body-centered tetragonal ErRh4B4
functional: DFT (r2SCAN)
volume: 11.5 Å^3/atom
expt.: volume = 11.45 Å³/atom (diffraction)

cubic Y2RhPt (Fm-3m)
functional: DFT (r2SCAN)
volume: 20.5 Å^3/atom